Computed values

r2SCAN+rVV10 gives zircon-type PrVO4 a shear elastic modulus of 39 GPa and a Young's modulus E of 108 GPa.
the study of a defect in HSE06 (with r2SCAN+rVV10's lattice and size correction) predicts that interstitial H in Cd3Se2S [Cc] has a HSE06 formation energy of H_i⁺ at the VBM (H2 gas reference) of 0.36 eV.
DFT-r2SCAN predicts that Mn3Al2B2 [Cmmm] (no spin) has an enthalpy of formation of -0.22 eV/atom.
the study of adsorption in HSE06+D4 (starting from r2SCAN+rVV10's structures) predicts that the (001) surface of AgGaP2Se6 [Pbca] has a HSE06-D4 adsorption energy of CO of -0.22 eV.
DFT-r2SCAN gives CuAu4Ga [Cmmm] a volume of 16.1 Å³/atom.
DFT-r2SCAN predicts that the (110) surface of Cu7Ag [Pmmm] (remark: on (110), O next to Cu, H to Ag and Cu) has a dissociative adsorption barrier of gas-phase H2O (r2SCAN) of 0.81 eV, a r2SCAN activation energy for dissociation of adsorbed H2O of 1.13 eV and a r2SCAN transition-state energy for H2O dissociation of 0.809 eV.
a Pourbaix diagram (r2SCAN, with tabulated energies of ions and oxides) predicts that β-LiAg [Pm-3m] (pH: 7) has a Pourbaix decomposition energy at pH 7 and 1.23 V of 2.13 eV/atom, a dissolved plus gaseous atom fraction on an O- and H-free basis (pH = 7, E = 1.23 V) of 100 % and a volume of oxygen-bearing solid decomposition products relative to the original volume at 1.23 V and pH 7 of 0.0.
TASK gives La3ScO6 [R-3] a computed energy difference ΔEg between the smallest direct and fundamental band gaps in TASK of 0.03 eV.
DFT-r2SCAN predicts that double perovskite Ca2ScTaO6 has a shear elastic modulus of 98 GPa and a Young's modulus E of 247 GPa.
DFT-HSE06 predicts that AlN [F-43m] (carriers: electrons) has a HSE06 conduction-band effective mass in the light-mass direction of 0.37 m_0, a HSE06 electron effective mass along the heaviest direction of 0.37 m_0, an assured electron density-of-states effective mass (HSE06) of 0.77 m_0, an n-type Fermi surface complexity factor Nv*K* from HSE06 of 3 and an assured electron complexity factor (HSE06) of 3.
DFT-PBEsol predicts that Zr2O [P312] has a bulk elastic modulus of 167 GPa.
DFT-r2SCAN predicts that the (103) surface of Fe2Ir [I4/mmm] (slab: large) has a r2SCAN-calculated nitrogen adsorption energy ΔE_N of -0.84 eV, a r2SCAN-calculated oxygen adsorption energy ΔE_O of -0.84 eV and a difference in adsorption energies (N minus O) at the r²SCAN level of 0.006 eV.
DFT-r2SCAN gives the (041) surface of Sc2Co3Ge5 [Cmc21] (no spin) a surface energy per unit area of 1.39 J/m2.
HSEsol predicts that rhombohedral LaCuO3 has a magnetization M of 0.00 Bohr magnetons per atom.
DFT-r2SCAN gives the (211) surface of Ta2NbOs [Fm-3m] an E_vac − EF of 3.96 eV.
DFT-r2SCAN predicts that Hf4C3N [R-3m] has a shear elastic modulus of 201 GPa and a Young's modulus E of 476 GPa.
DFT-r2SCAN predicts that KSrBi2O6 [I-42m] has an enthalpy of formation of -1.64 eV/atom.
DFT-r2SCAN predicts that LaTi7Ta8C16 [P-1] has a bulk elastic modulus of 270 GPa.
DFT-r2SCAN predicts that the (010) surface of InRuO4 [P21/c] has a surface energy per unit area of 1.32 J/m2.
DFT-r2SCAN predicts that ScGaO3 [P63cm] has an electronic contribution to the dielectric constant from r2SCAN of 4.16.
DFT-r2SCAN gives zinc-blende BeS [F-43m] a volume of 14.4 Å³/atom.
DFT-r2SCAN gives SrCaAl4O8 [P21] a volume of 13.3 Å³/atom.
DFT-r2SCAN predicts that PdRh2Se4 [C2/m] has an enthalpy of formation of -0.43 eV/atom.
vdW-DF3-opt2 gives Ta5Se2 [I4/mmm] a volume of 18.7 Å³/atom.